Within r²SCAN, TiCu5Sn2 (P4/mmm) is found to have a formation energy from the elements of 0.0 eV/atom.
RbCoRuCl6 (C2) was studied in r²SCAN+U+rVV10, where its calculated minimum direct band gap equals 0.64 eV.
YHBr$_{3}$ (P2/c) was studied in r²SCAN+rVV10 shifted to the HSE06 gap, where its optical absorption edge at 1 μm⁻¹ (direct transitions only) equals 5.13 eV, its calculated optical absorption onset relative to E$_{g}$ equals 0.02 eV, its optical absorption edge at 10 μm⁻¹ (direct transitions only) equals 5.42 eV, its optical absorption coefficient for vertical transitions at a wavelength of 589 nm equals 0.00 per μm and its ideal solar conversion efficiency of a 0.5 micron thick PV cell without phonon-assisted absorption equals 0.0 %.
Ga$_{3}$Au$_{2}$Sc$_{3}$ (P$\bar{6}$2m) was studied in r²SCAN, where its DOS at E$_{F}$ with SOC equals 0.50 per eV per atom.
Within r²SCAN, RbAlBP$_{2}$O$_{9}$H (P2$_{1}$/c) is found to have a B/G of 1.50, a compressional wave velocity of 5.78 km/s, a v$_{t}$ of 3.43 km/s, an average sound velocity of 3.80 km/s, a Debye temperature of 495 K and an amorphous limit of the lattice thermal conductivity of 1.3 W/m·K.
PuLaK$_{2}$O$_{6}$ (Fm$\bar{3}$m) was studied in r²SCAN+U, where its cell volume per atom equals 17 Å^3/atom.
CuPt$_{3}$Ni$_{12}$ (P4/mmm) was studied in r²SCAN, where its formation energy from the elements equals -0.1 eV/atom.
Cr$_{2}$LaSi$_{2}$C (P4/mmm) was studied in r²SCAN, where its ⟨q$_{Bader}$⟩(La) equals 1.48 e, its ⟨q$_{Bader}$⟩(Cr) equals 0.80 e, its ⟨q$_{Bader}$⟩(Si) equals -0.82 e and its ⟨q$_{Bader}$⟩(C) equals -1.45 e.
Be$_{2}$NaCs$_{3}$F$_{8}$ (P$\bar{3}$m1) was studied in r²SCAN, where its average atomic basin volume of cesium from Bader analysis equals 33.2 Å³, its average atomic basin volume of sodium from Bader analysis equals 8.4 Å³, its average atomic basin volume of beryllium from Bader analysis equals 1.3 Å³ and its average atomic basin volume of fluorine from Bader analysis equals 16.1 Å³.
La$_{2}$O$_{4}$ (Amm2) was studied in HSE, where its calculated minimum direct band gap equals 4.77 eV and its calculated band gap with SOC equals 4.14 eV.
Within r²SCAN+rVV10, Ba2ThI8 (C2/m) is found to have a cell volume per atom of 48 Å^3/atom.
Sn$_{4}$RuMg (I4/mcm) was studied in r²SCAN, where its cell volume per atom equals 22 Å^3/atom. Experimentally, it has a volume of 21.21 Å³/atom (diffraction).
Ca$_{2}$Rb$_{3}$Cl$_{2}$F$_{5}$ (I4/mmm) was studied in r²SCAN, where its formation energy from the elements equals -3.3 eV/atom.
Within r²SCAN+rVV10, La$_{2}$CaTe$_{2}$ (P4/mbm) is found to have a per-atom electron population of the occupied Te(5p) states of 4.5 and a DOS-weighted average of E − E$_{F}$ over occupied Te 5p states of -4.24 eV.
K2Mn3I8 (C2/m) was studied in r²SCAN+U+rVV10, where its ⟨q$_{Bader}$⟩(K) equals 0.84 e, its ⟨q$_{Bader}$⟩(Mn) equals 1.23 e and its ⟨q$_{Bader}$⟩(I) equals -0.67 e.
Within r²SCAN+rVV10, CuTe2Br (P21/c) is found to have an average atomic basin volume of copper from Bader analysis of 15.5 Å³, an average atomic basin volume of tellurium from Bader analysis of 33.9 Å³ and an average atomic basin volume of bromine from Bader analysis of 32.0 Å³.
Pt$_{2}$Ni$_{2}$GeSi (P4mm) was studied in r²SCAN, where its per-atom electron population of the occupied Ni(3d) states equals 8.9, its DOS-weighted average of E − E$_{F}$ over occupied Ni 3d states equals -2.53 eV, its per-atom electron population of the occupied Pt(5d) states equals 9.0, its DOS-weighted average of E − E$_{F}$ over occupied Pt 5d states equals -4.26 eV, its per-atom electron population of the occupied Ge(4s) states equals 1.4 and its DOS-weighted average of E − E$_{F}$ over occupied Ge 4s states equals -10.44 eV.
AuTi3N2 (P63/mmc) was studied in r²SCAN, where its imaginary part of the interband dielectric function at 0.5 eV equals 54, its imaginary part of the interband dielectric function at 0.75 eV equals 56, its imaginary part of the interband dielectric function at 1 eV equals 48, its imaginary part of the interband dielectric function at 1.25 eV equals 38, its imaginary part of the interband dielectric function at 1.5 eV equals 31 and its imaginary part of the interband dielectric function at 2 eV equals 20.
Within r²SCAN, AcAgCr2O8 (P-3m1) is found to have a formation energy from the elements of -2.1 eV/atom.
Within r²SCAN, NbCoCuAl (F-43m) is found to have a real permittivity ε′ at 633 nm of -0.04 and an imaginary permittivity ε″ at 633 nm of 25.
MnCoFr$_{2}$S$_{4}$ (Fddd) was studied in r²SCAN+rVV10, where its absolute value of the nuclear quadrupole coupling constant of sulfur equals 8.73 MHz and its max. NQR freq. (S) equals 4.66 MHz.
C7H14O6 (C2) was studied in r²SCAN+rVV10 shifted to the HSE06 gap, where its optical absorption edge at 1 μm⁻¹ (direct transitions only) equals 6.81 eV, its calculated optical absorption onset relative to E$_{g}$ equals 0.18 eV, its optical absorption edge at 10 μm⁻¹ (direct transitions only) equals 8.33 eV, its optical absorption coefficient for vertical transitions at a wavelength of 589 nm equals 0.00 per μm and its ideal solar conversion efficiency of a 0.5 micron thick PV cell without phonon-assisted absorption equals 0.0 %.
Within r²SCAN, KErN$_{4}$H$_{8}$ (C2/c) is found to have a per-atom electron population of the occupied K(3p) states of 6.0, an occupied K 3p band centre relative to the VBM of -12.51 eV, a per-atom electron population of the occupied Er(5d) states of 1.2, an occupied Er 5d band centre relative to the VBM of -2.26 eV, a per-atom electron population of the occupied N(2p) states of 4.4 and an occupied N 2p band centre relative to the VBM of -2.67 eV.
Within r²SCAN+rVV10 shifted to the HSE06 gap, NbCs$_{2}$SeBr$_{5}$ (I4mm) is found to have a calculated optical absorption onset relative to E$_{g}$ of 0.55 eV, an optical absorption edge at 10 μm⁻¹ (direct transitions only) of 3.08 eV, an optical absorption coefficient for vertical transitions at a wavelength of 589 nm of 0.00 per μm and an ideal solar conversion efficiency of a 0.5 micron thick PV cell without phonon-assisted absorption of 7.9 %.
In$_{6}$Mg$_{5}$Y (Immm) was studied in r²SCAN, where its real permittivity ε′ at 633 nm equals -17 and its imaginary permittivity ε″ at 633 nm equals 21.
ordered Mg$_{0.5}$Hg$_{0.5}$S (P3m1) was studied in r²SCAN, where its Mg–S nearest-neighbor distance equals 2.46 Å and its Hg–S nearest-neighbor distance equals 2.55 Å.
Within r²SCAN+rVV10, Cs$_{3}$HClF (P2$_{1}$/m) is found to have a ⟨q$_{Bader}$⟩(Cs) of 0.83 e, a ⟨q$_{Bader}$⟩(H) of -0.75 e, a ⟨q$_{Bader}$⟩(Cl) of -0.86 e and a ⟨q$_{Bader}$⟩(F) of -0.88 e.
Within r²SCAN+U, Cr2ReO6 (P42/mnm) is found to have a B$_{0}$ of 237 GPa.
Rb2PdBr4 (P4/mmm) was studied in r²SCAN+rVV10, where its cell volume per atom equals 36 Å^3/atom.
Within r²SCAN+U, Co$_{2}$ZnAgF$_{8}$ (Cmmm) is found to have a Co–F nearest-neighbor distance of 1.98 Å, a Zn–F nearest-neighbor distance of 2.02 Å and an Ag–F nearest-neighbor distance of 2.10 Å.
Pd$_{2}$MgCa (P4/mmm) was studied in r²SCAN, where its per-atom electron population of the occupied Pd(4d) states equals 9.7 and its DOS-weighted average of E − E$_{F}$ over occupied Pd 4d states equals -2.97 eV.
Within r²SCAN+U, NiCu$_{2}$F$_{6}$ (C2/c) is found to have a maximum local spin magnetic moment μ$_{spin}$ within a sphere of 1.74 μ_B and a relative energy of the lowest-lying non-altermagnetic spin structure (lowest altermagnet taken as zero) of -9.5 meV per magnetic atom.